Within DFT (r2SCAN), monoclinic calcium molybdate [#12] is found to have a volume of 16.7 Å3/atom. In experiments on CaMoO4 (I41/a), the volume is 12.99 Å³/atom (298 K, diffraction). Within r2SCAN+U, monoclinic CoMnP2O8 [#11] is found to have a high-frequency edge of the phonon DOS of 1204 1/cm, a highest zone-centre LO frequency of 1196 1/cm, a mean phonon frequency of 490 1/cm, a Debye temperature from the mean phonon frequency of 940 K, a largest gap in the phonon spectrum of 189 1/cm and an E_ZPE of 91.2 meV per atom.